Compound	Space group	Case	Method	Remark	Average volume per atom [Å³ per atom]	measured
Ba2MgS2Br2	I4/mmm	-	rev-vdW-DF2	-	30	-
RbF2	I4/mmm	+2% [100] uniaxial strain	AM05	-	20	-
WPt3	Pm-3m	-	CHGNet 0.3.0 (machine-learned potential)	-	16	-
SiTe	Cmc21	biaxially strained by -3% in the (010) plane	PET-OMAD-S+D3(BJ) (machine-learned potential)	doubtful: it relaxed to a cell whose proportions differ from the given one's by over 8%	24	-
W3MoS8	P-6m2	-	rVV10	-	19	-
Li2MgCdAs2	P-4m2	-	GGA-PBEsol	-	20	-
Co2SnGe2	P-3m1	-	vdW-DF-cx	-	15	-
Ta2Pd3	Fmmm	-	r²SCAN	-	16	-
Ga2Al4N3As3	Cm	+1.6% [100] uniaxial strain	HSE	doubtful: this method may have relaxed the cell to another structure than the given one	16	-
PbSnAs2	I-42d	-	GGA-PBEsol	-	28	-
CuBTe2	I-42d	-	DFT-LDA	-	20	-
Hf5Mo	Cmmm	-	HISS	-	21	-
YScRuAg	P4mm	-	GGA-PBEsol	-	19	-
YPdIn	P-62m	-	r²SCAN+rVV10+SOC	-	21	-
HgGa2SeTe3	P1	-	HSE	-	31	-
BaZnAsH	P4/nmm	-	PET-MAD-S 1.6 (machine-learned potential)	-	21	-
NiAs-type IrSn	-	biaxially strained by +0.5% in the (11-20) plane	optB88-vdW	-	20	unstrained IrSn (P63/mmc): volume = 19.05 Å³/atom (diffraction)
tetragonal YNbO4	I41/a	-	TM	-	12	YNbO4 (C2/c): volume = 12.22 Å³/atom (diffraction)
Mg2Sc2Cu	I4/mmm	-0.5% [100] uniaxial strain	GGA-PBEsol	-	20	-
OF2	I41/amd	-	rVV10	doubtful: two programs disagree under rVV10	16	-
Mo2Rh3Ni	P-6m2	-	GGA-PBEsol	-	14	-
CaLiScIn	F-43m	-	SOGGA	-	24	-
RbMgAsCl6	P312	-	r²SCAN	-	30	-
K2Bi2O5	P1	-	WC	-	20	-